At the PET-OMat-S (machine-learned potential) level, the (100) surface of Pt2GeSi (Pmn21) (3.6 Å film) shows a surface energy of 0.8 J/m2.
At the r2SCAN level, a 2D sheet of ordered FeSe<sub>0.5</sub>S<sub>0.5</sub> (remark: doubtful) shows a ΔE<sub>f</sub> of -0.2 eV/atom.
At the SCAN level, a (001)-oriented film of AgCl (~11 Å thick) shows an electron affinity of 4.3 eV.
According to PBE, Si<sub>7</sub>P (Amm2) (middle one of the dopant pairs) has a pair binding energy (negative = bound) of 0.084 eV.
According to LDA, the (101) surface of Bi2O2Se (I4/mmm) (11.1 Å film) (remark: doubtful: it includes the strain energy of another functional's geometry) has a surface energy of 0.6 J/m2.
According to LDA+SOC, a (001)-oriented film of LaSe (ca. 9 Å thick, outermost lanthanum exchanged for scandium) has a DOS within ~0.2 eV of E<sub>F</sub> of 0.684 states/eV per atom.
At the PBE level, a neutral vacant Y site in YN (F-43m) (Y-rich case, periodic cell with 32 atoms) shows a defect formation energy of 8.8 eV.
According to PBEsol, AgInS<sub>2</sub> (P3m1) has a lattice parameter a of 4.089 angstrom, a unit-cell edge length c of 6.661 angstrom, a theoretical density of 4.938 g/cm³, a mean NN distance of 2.453 angstrom and a shortest interatomic distance d<sub>min</sub> of 2.393 angstrom. In experiments on AgInS2 (chalcopyrite, I-42d), the density is 5 g/cm³ (X-ray).
According to revTPSS, a 2D sheet of P has an ionisation energy of 6.3 eV.
According to PBEsol, the (11-20) facet of Ga<sub>2</sub>AlPAs<sub>2</sub> (P3m1) (4.0 Å thick film) has a mean NN distance of 2.349 angstrom, an extent of the slab's atomic coordinates along the surface normal of 2.555 angstrom and a shortest interatomic distance d<sub>min</sub> of 2.296 angstrom.
According to r2SCAN+D3(BJ), the (010) facet of In<sub>2</sub>GaAs<sub>2</sub>Sb (Imm2) (12.9 Å thick film) (remark: doubtful: it includes the strain energy of another functional's geometry) has a surface energy of 0.7 J/m2.
At the LDA level, ZnSe shows a highest Gamma-point phonon wavenumber of the calculated cell of 224.7 cm⁻¹.
At the HSE06@PBE level, Mo substituting for Nb in Li<sub>2</sub>NbAsO<sub>6</sub> (R3) (1-in-4 replacement) shows a calculated largest spacing between adjacent energy levels near the Fermi level of 2.906 eV, a calculated energy gap between occupied and unoccupied states of 1.577 eV and a maximum site-projected spin moment of 0.626 μ_B.
According to GFN1-xTB (tight binding), P substituting for S (next to 2 Nb and 1 Ti) in TiNbS<sub>4</sub> (Cmmm) (1-in-16 replacement) has a DOS within ~0.4 eV of E<sub>F</sub> of 0.874 states/eV per atom.
According to PET-OMat-S (machine-learned potential), HfZrTiCN<sub>2</sub> (Amm2) has a volume per atom of 11 Å^3/atom.
At the PBEsol level, a (110)-oriented film of TaAl (slab thickness ca. 12 Å, Miller indices {100} referred to the underlying cubic lattice) shows a DOS within ~0.2 eV of E<sub>F</sub> of 0.549 states/eV per atom.
According to LDA, Hf4CN3 (Pm-3m) has an isotropic shear modulus μ (Hill approximation) of 193.2 GPa, a Hill-averaged Young's modulus of 477.2 GPa, an energy of mixing ΔE<sub>mix</sub> (reference states: HfN and HfC, both in space group Fm-3m) of -35.81 meV atom⁻¹, a Poisson's ratio ν<sub>H</sub> in the Hill approximation of 0.235, a longitudinal acoustic velocity (polycrystalline average) of 6.297 km s⁻¹ and a transverse elastic wave velocity in the polycrystal of 3.707 km s⁻¹.
According to PBE, rhombohedral Sr3TiMoO8 (R3m) has a hole eff. mass (directional harmonic avg.) of 1.575 m₀.
According to LDA, the (11-20) surface of InF3 (R-3c) (8.1 Å film) has an ionisation energy of 9.7 eV.
According to HSE06@PBE, a 2D sheet of ordered Sn<sub>0.5</sub>Ge<sub>0.5</sub>Se (Pmc2<sub>1</sub>) (2-layer) (remark: doubtful) has an ionisation energy of 5.2 eV.
At the MACE-MPA-0 (machine-learned potential) level, a neutral Ga-on-Al antisite (next to 1 N) in Ga<sub>3</sub>Al<sub>2</sub>N<sub>2</sub>P<sub>3</sub> (Cm) (30-atom cell, chemical potentials of the pure elements) shows a defect formation energy of 0.9 eV.
According to PBEsol, the (010) facet of Ta<sub>2</sub>O<sub>5</sub> (Cmmm) (19.7 Å thick film) has a calculated E<sub>g</sub> (direct) of 1.870 eV. As measured, bulk Ta2O5 (Amm2) has a band gap of 4.0 eV (powder, diffuse reflectance).
At the SevenNet-l3i5 (machine-learned potential) level, Ta<sub>3</sub>Hf<sub>2</sub>MnSb<sub>2</sub> (Pm) shows a volume per atom of 19 Å^3/atom.
At the PBEsol level, Cu substituting for Li in LiZn3 (P63/mmc) (1 in 6) (remark: doubtful) shows a DOS within ~0.4 eV of E<sub>F</sub> of 0.216 states/eV per atom.